Calculated properties

CdHg2S3 (space group No. 8) by HSE => theoretical band gap 0.97 eV
PbSnP2 (space group No. 160), on the lattice of PbSnAs2 by PBE+D3(BJ) => theoretical band gap 0.23 eV
BaSrTi2O6 (space group No. 225) by WC => theoretical band gap 1.76 eV [experiment: Ba0.5Sr0.5TiO3 (alloy, Pm-3m): optical gap 3.05 eV (film, spin-coated at 5500 rpm on Si, annealed at 850 C, Tauc plot from reflectance)]
InGa3Se3S (space group No. 156), +2.25% biaxial strain in the (0001) plane, other dimensions held by PBE0@PBE => theoretical band gap 1.56 eV
CaAgGaSb2 (space group No. 156), +2% biaxial strain in the (0001) plane, other dimensions held by PW91 => theoretical band gap 0.00 eV
Pb2SeSO6 (space group No. 6), -1% biaxial strain in the (010) plane by GGA-PBE => theoretical band gap 2.96 eV
Zr2SeTe3 (space group P3m1), at 6 GPa by PBE+D3(BJ) => theoretical band gap 0.00 eV
ZrTiSn2 (space group Pmn21), -2.25% biaxial strain in the (010) plane, other dimensions held by r²SCAN => theoretical band gap 0.00 eV
L12 Fe3Ni (space group No. 221), at 3 GPa by PW91 => theoretical band gap 0.00 eV
Ruddlesden–Popper Sr3V2O7, +2% uniaxial strain along [001] by GGA-PBEsol => theoretical band gap 0.00 eV
rock-salt ScN, +1.2% biaxial strain in the (001) plane by LAK => theoretical band gap 0.56 eV [experiment: unstrained ScN (Fm-3m): band gap 0.9 eV]
GaIn3O6 (space group No. 146) by HSE06@PBE => theoretical band gap 3.15 eV
Sn2Si7C (space group P1), +2.4% biaxial strain in the (001) plane by r²SCAN => theoretical band gap 0.00 eV
Ga4Al2N3P3 (space group No. 8) by GGA-PBEsol => theoretical band gap 0.00 eV
rutile ZnF2 (space group No. 136) by GW (G0W0@PBE) => theoretical band gap 6.85 eV [experiment: band gap 7.0 eV]
HfRhGe (space group No. 189), -1% biaxial strain in the (0001) plane by SCAN => theoretical band gap 0.00 eV
CdHgZnTe3 (space group Imm2) by HSE06@PBE (remark: doubtful: differences from other cells or methods may come from unequal k-meshes, smearings or other settings) => theoretical band gap 1.06 eV
Ta3NbC4 (space group No. 156), on the lattice of Ta3NbN4 by r²SCAN => theoretical band gap 0.00 eV
Ag2SO4 (space group No. 70), on the lattice of Na2SO4 by GGA-PBE => theoretical band gap 1.35 eV [experiment: Ag2SO4 (Fddd): optical gap 3.86 eV (at room temperature, by diffuse reflectance, on a polycrystalline sample)]
B2Nb2SO7 (space group Cm), -1% biaxial strain in the (010) plane by revTPSS => theoretical band gap 1.22 eV
Ga3AlN4 (space group No. 215), +1% uniaxial strain along [111] by r2SCAN+D3(BJ) => theoretical band gap 2.65 eV [experiment: Al0.25Ga0.75N (alloy): optical gap 4.2 eV (film, nanostructure, 10 K, approximate absorption edge, waveguide layer in GaN quantum dot heterostructure, photoluminescence excitation)]
Ba2LaTaO6 (space group No. 12) by HSE => theoretical band gap 5.10 eV
SnGe3O8 (space group No. 12), -0.5% biaxial strain in the (001) plane by PBE0@PBE => theoretical band gap 3.42 eV
GeBiSbTe4 (space group No. 166), +1% uniaxial strain along [1-100] by HSE03 => theoretical band gap 0.60 eV [experiment: unstrained GeBiSbTe4 (trigonal, R-3m): band gap 0.2 eV]
O3-type NaCrS2 by HSE => theoretical band gap 2.47 eV
Cd2SeTe (space group No. 160), -2.4% biaxial strain in the (0001) plane by GLLB-SC => theoretical band gap 0.60 eV
hexagonal Lu2O3 by GW (G0W0@PBE) (remark: doubtful) => theoretical band gap 4.25 eV [experiment: Lu2O3 (cubic, Ia-3): band gap 5.8 eV]
CaCr4S8 (space group No. 166), spins ferromagnetic by HSEsol => theoretical band gap 0.00 eV
Cs2ClI (space group No. 166) by GW (G0W0@PBEsol) => theoretical band gap 6.36 eV
Ba3ZrHf2O9 (space group P4/mmm) by PBE0@PBE => theoretical band gap 5.97 eV
rock-salt SnSe (space group No. 225), +0.8% biaxial strain in the (001) plane by GGA-PBEsol => theoretical band gap 0.00 eV [experiment: unstrained SnSe (Pnma): band gap 0.9 eV (indirect)]
Ge2BiSbTeSe4 (space group Cm) by LAK => theoretical band gap 0.23 eV